Task: estimate the r2SCAN+U result for ε-iron(III) oxyhydroxide in Pmn2₁.
Answer: maximum magnetic moment on an individual atom 3.94 μ_B and energy change from FM to the most stable non-FM ordering -186 meV per magnetic atom
As measured, FeO(OH) (Pnma) has an ordered moment of 4.45 μB (powder, for Fe, neutron diffraction).

Task: estimate the r²SCAN result for BaCu₂O₃ in P4₁2₁2.
Answer: maximum magnetic moment on an individual atom 0.55 μ_B, saturation magnetisation μ_0M_s 0.00 T and energy change from FM to the most stable non-FM ordering -63 meV per magnetic atom

Q: What does r²SCAN give for Li₂PbMnS₄ in I4̄2m?
A: The maximum magnetic moment on an individual atom is 3.01 μ_B, the saturation magnetisation μ_0M_s is 0.21 T, the abs((N_↑ − N_↓)/(N_↑ + N_↓)) at EF is 100 % and the energy change from FM to the most stable non-FM ordering is 48.3 meV per magnetic atom.

Q: What does r²SCAN give for Ti₄Al₃C₂ in P3m1 (remark: the magnetic order is undecided)?
A: The maximum magnetic moment on an individual atom is 0.28 μ_B, the saturation magnetisation μ_0M_s is 0.04 T, the abs((N_↑ − N_↓)/(N_↑ + N_↓)) at EF is 24 % and the energy change from FM to the most stable non-FM ordering is 1 meV per magnetic atom.

Q: What does r2SCAN+U+rVV10 give for NaNiPO₄·H₂O in Pmn2₁?
A: The maximum magnetic moment on an individual atom is 1.71 μ_B, the saturation magnetisation μ_0M_s is 0.00 T and the energy change from FM to the most stable non-FM ordering is -2 meV per magnetic atom.

Task: estimate the PBE result for PdSnF₆ in R3̄.
Answer: maximum magnetic moment on an individual atom 1.37 μ_B, saturation magnetisation μ_0M_s 0.00 T and energy change from FM to the most stable non-FM ordering -14 meV per magnetic atom

Q: What does r²SCAN give for GdAuAl₂ in Cmcm?
A: The maximum magnetic moment on an individual atom is 7.16 μ_B, the saturation magnetisation μ_0M_s is 0.00 T, the abs((N_↑ − N_↓)/(N_↑ + N_↓)) at EF is 0.0 % and the energy change from FM to the most stable non-FM ordering is -21 meV per magnetic atom.

Task: estimate the r2SCAN+U result for alpha-CrF4 in P42/mnm.
Answer: maximum magnetic moment on an individual atom 1.55 μ_B, saturation magnetisation μ_0M_s 0.00 T and energy change from FM to the most stable non-FM ordering -14 meV per magnetic atom

Q: What does r2SCAN+U give for LiWF₅ in P4/n?
A: The maximum magnetic moment on an individual atom is 0.92 μ_B, the saturation magnetisation μ_0M_s is 0.00 T and the energy change from FM to the most stable non-FM ordering is -39 meV per magnetic atom.

Task: estimate the r²SCAN result for CoFe₂Se₄ in Pban.
Answer: maximum magnetic moment on an individual atom 3.30 μ_B and saturation magnetisation μ_0M_s 0.20 T

Q: What does r2SCAN+rVV10 give for ScMoCl6 in P2/m?
A: The maximum magnetic moment on an individual atom is 1.68 μ_B and the saturation magnetisation μ_0M_s is 0.00 T.

Q: What does r²SCAN give for Co6Ni16Si7 in I4/mmm?
A: The maximum magnetic moment on an individual atom is 2.15 μ_B and the abs((N_↑ − N_↓)/(N_↑ + N_↓)) at EF is 35 %.

Q: What does r²SCAN give for yttrium manganate (YMnO₃) in P2₁/m?
A: The maximum magnetic moment on an individual atom is 3.18 μ_B, the saturation magnetisation μ_0M_s is 0.00 T and the energy change from FM to the most stable non-FM ordering is -30 meV per magnetic atom.
In the lab, YMnO3 (hexagonal YMnO3 type, P63cm) shows an ordered moment of 3.5 μB (for Mn, neutron diffraction). In the lab, YMnO3 (hexagonal, P63cm) shows a saturation moment per atom of 0.04 μB (in a saturating field, average per Mn over oxygen-deficient strained film on Al2O3 with coexisting ferromagnetic and antiferromagnetic regions, SQUID magnetometry).

Q: What does r²SCAN give for CdFeO₃ in Cm?
A: The maximum magnetic moment on an individual atom is 3.53 μ_B, the saturation magnetisation μ_0M_s is 0.00 T and the energy change from FM to the most stable non-FM ordering is -6.4 meV per magnetic atom.

Q: What does r2SCAN+U give for NaCrZrF₇ in C2/m (remark: the magnetic order is undecided)?
A: The maximum magnetic moment on an individual atom is 3.17 μ_B, the saturation magnetisation μ_0M_s is 0.00 T and the energy change from FM to the most stable non-FM ordering is 0.0 meV per magnetic atom.

Q: What does r²SCAN give for Heusler Co₂MnSi in Fm3̄m?
A: The maximum magnetic moment on an individual atom is 3.08 μ_B, the saturation magnetisation μ_0M_s is 1.34 T, the abs((N_↑ − N_↓)/(N_↑ + N_↓)) at EF is 100 % and the energy change from FM to the most stable non-FM ordering is 181.9 meV per magnetic atom.
In experiments on Co2MnSi (Fm-3m), the ordered moment is 3.6 μB (L21, for Mn) and the saturation magnetisation is 1.282 T (bulk).

Q: What does r²SCAN give for La2MgCo in Pnma?
A: The maximum magnetic moment on an individual atom is 0.26 μ_B, the saturation magnetisation μ_0M_s is 0.02 T, the abs((N_↑ − N_↓)/(N_↑ + N_↓)) at EF is 0.0 % and the energy change from FM to the most stable non-FM ordering is 1 meV per magnetic atom.

Q: What does r²SCAN give for Co₉Pd in Amm2?
A: The maximum magnetic moment on an individual atom is 1.99 μ_B, the saturation magnetisation μ_0M_s is 1.73 T, the abs((N_↑ − N_↓)/(N_↑ + N_↓)) at EF is 69 % and the energy change from FM to the most stable non-FM ordering is 122 meV per magnetic atom.

Q: What does r2SCAN+U give for Na₃Ni₃PtO₈ in C2/m (remark: the magnetic order is undecided)?
A: The maximum magnetic moment on an individual atom is 1.14 μ_B, the saturation magnetisation μ_0M_s is 0.07 T and the energy change from FM to the most stable non-FM ordering is -1 meV per magnetic atom.

Task: estimate the r²SCAN result for Eu₂SeF₂ in P3̄m1 (remark: the magnetic order is undecided).
Answer: maximum magnetic moment on an individual atom 6.72 μ_B, saturation magnetisation μ_0M_s 1.54 T and energy change from FM to the most stable non-FM ordering 1 meV per magnetic atom

Task: estimate the r2SCAN+rVV10 result for MnNi₃Be₄ in I4/mmm.
Answer: maximum magnetic moment on an individual atom 2.95 μ_B, saturation magnetisation μ_0M_s 0.40 T, abs((N_↑ − N_↓)/(N_↑ + N_↓)) at EF 16 % and energy change from FM to the most stable non-FM ordering 81 meV per magnetic atom

Task: estimate the r²SCAN result for MnNiAs in Pnma.
Answer: maximum magnetic moment on an individual atom 3.87 μ_B, saturation magnetisation μ_0M_s 1.10 T, abs((N_↑ − N_↓)/(N_↑ + N_↓)) at EF 46 % and energy change from FM to the most stable non-FM ordering 48 meV per magnetic atom

Task: estimate the HSE06 result for CeFeO₃ in Pnma.
Answer: maximum magnetic moment on an individual atom 3.98 μ_B and saturation magnetisation μ_0M_s 0.00 T

Task: estimate the r2SCAN+rVV10 result for rhenium(V) fluoride (ReF₅) in I4/m.
Answer: maximum magnetic moment on an individual atom 0.84 μ_B, saturation magnetisation μ_0M_s 0.00 T and energy change from FM to the most stable non-FM ordering -70.4 meV per magnetic atom